Calculated properties

In the lab, TiYO3 (Pnma) shows a bulk modulus of 163 GPa (orthorhombic perovskite (GdFeO3 type), 295 K, synchrotron powder XRD in diamond-anvil cell). We ran r2SCAN+U, Reuss's bound at 300 K on perovskite TiYO3 and found that its B_Reuss at 300 K at the r2SCAN+U level is 175.2 GPa.

When V4Th2SrBaO12 (No. 6) is calculated with r2SCAN+U, Reuss's bound at 300 K, the B_Reuss at 300 K at the r2SCAN+U level is 162.3 GPa.

Experimentally, CuCrO2 (R-3m) has a bulk modulus of 156.7 GPa (powder, high-pressure X-ray diffraction). When cuprous chromite (CuCrO2) (No. 194) is calculated with r2SCAN+U, Reuss's bound at 300 K, the B_Reuss at 300 K at the r2SCAN+U level is 153.7 GPa.

When Mo2Lu2O7 (No. 88) is calculated with r2SCAN+U, Reuss's bound at 300 K, the B_Reuss at 300 K at the r2SCAN+U level is 191.3 GPa.

When TaTiO4 (No. 113) is calculated with r2SCAN+U, Reuss's bound at 300 K, the B_Reuss at 300 K at the r2SCAN+U level is 221.2 GPa.

We ran r2SCAN+U, Reuss's bound at 300 K on MgMnF4 (Cmmm) and found that its B_Reuss at 300 K at the r2SCAN+U level is 95.3 GPa.

When Zn5Be4Fe3Si6O24 (P1) is calculated with r2SCAN+U, Reuss's bound at 300 K, the B_Reuss at 300 K at the r2SCAN+U level is 138.4 GPa.

We ran r2SCAN+U, Reuss's bound at 300 K on TiAl2MgO6 (No. 146) and found that its B_Reuss at 300 K at the r2SCAN+U level is 206.9 GPa.